First-principles data

* ordered In0.5Ga0.5F3 (R-3, rhombohedral): DFT (PBEsol) computed smallest direct gap 4.527 eV
* delafossite ScAgO2, (11-20) slab, film thickness 8.0 Å: HSE06 hybrid DFT computed smallest direct gap 3.670 eV
* LuSeO3F (P21/m, monoclinic), (0 1 0) slab, film thickness 13.8 Å: HISS computed smallest direct gap 6.126 eV
* AgF2H (R-3m, rhombohedral), (11-20) slab, film thickness 9.2 Å: revTPSS computed smallest direct gap 1.926 eV
* NaScGe2O6 pyroxene, (0 0 1) slab, film thickness 5.3 Å: HSE06 hybrid DFT computed smallest direct gap 3.931 eV
* CsHIF7 (P-1, triclinic), (1 0 0) slab, film thickness 10.2 Å: r2SCAN meta-GGA computed smallest direct gap 5.114 eV
* K2HOCl (P21/m, monoclinic): WC computed smallest direct gap 3.879 eV
* ordered In0.5Ga0.5P0.75As0.25, (11-20) film, ~10 Å thick, indexed on the ordered crystal's axes, outermost As replaced by N: HISS computed smallest direct gap 2.245 eV
* Bi2Se2Te (R3m, rhombohedral), sheet, 1L nanosheet: HISS computed smallest direct gap 1.904 eV, hole mass (harmonic mean over directions) 0.384 m_e; vs expt.: bulk Bi2Se2Te (alloy, R-3m): band gap 0.25 eV (ARPES at 10-80 K)
* KYTe2 (potassium yttrium telluride) (R-3m, rhombohedral), (10-10) slab, film thickness 7.7 Å: HSE06 hybrid DFT computed smallest direct gap 1.628 eV
* Bi3AsSe3 (P21/m, monoclinic), (0 1 0) slab, film thickness 4.2 Å: HSE06 hybrid DFT computed smallest direct gap 1.330 eV
* RaI4 (radium iodide) (P-1, triclinic): HSE06 hybrid DFT computed smallest direct gap 2.378 eV